Computed values

| Compound | Symmetry | System | Functional | Remark | Result | expt. |
|---|---|---|---|---|---|---|
| monoclinic W2GeSn3 | No. 8 | - | rev-vdW-DF2 | - | electronic DOS in a window of about ±0.2 eV centered on the Fermi energy 0.300 states/eV per atom | - |
| Ta2Ge | I4/mcm | - | GGA-PBEsol | - | electronic DOS in a window of about ±0.2 eV centered on the Fermi energy 0.585 states/eV per atom | - |
| orthorhombic TiNbSi4 | No. 22 | - | r2SCAN meta-GGA | - | electronic DOS in a window of about ±0.2 eV centered on the Fermi energy 0.246 states/eV per atom | - |
| monoclinic PtNb2Se6 | No. 12 | -1.6% (010) biaxial strain | r2SCAN+D3(BJ) | - | electronic DOS in a window of about ±0.2 eV centered on the Fermi energy 0.172 states/eV per atom; strain energy 4.407 meV per atom; avg. in-plane stress (+ = tension) -1.945 GPa | - |
| AuAg3 | Pmm2 | - | r2SCAN meta-GGA | doubtful | electronic DOS in a window of about ±0.2 eV centered on the Fermi energy 0.294 states/eV per atom; Fermi velocity averaged over the Fermi surface 11.40 10⁵ m/s | - |
| Nb4Ga3 | P6/mmm | +1% uniaxial strain along [1-100] | SG4 | - | electronic DOS in a window of about ±0.2 eV centered on the Fermi energy 0.841 states/eV per atom; strain energy 0.911 meV per atom; σ_uniaxial (tensile > 0) 1.952 GPa | - |
| K2NiF4-type La2NiO4 | - | - | BEEF-vdW | not the ground state | electronic DOS in a window of about ±0.2 eV centered on the Fermi energy 0.286 states/eV per atom; near-EF spin polarization -59.10 %; max. atomic spin moment ms 1.020 μB | La2NiO4 (P42/ncm): ordered moment 1.7 μB (for Ni, roughly) |
| orthorhombic NiAg4 | No. 71 | at the lattice parameters of AuAg4 | GGA-PBEsol | - | electronic DOS in a window of about ±0.2 eV centered on the Fermi energy 0.607 states/eV per atom; VRH shear modulus G 24.16 GPa; Young's modulus E in the Hill approximation 65.97 GPa; Poisson's ratio (Voigt–Reuss–Hill average) 0.365; polycrystalline P-wave velocity 3.414 km s⁻¹; polycrystalline shear wave velocity 1.575 km s⁻¹ | - |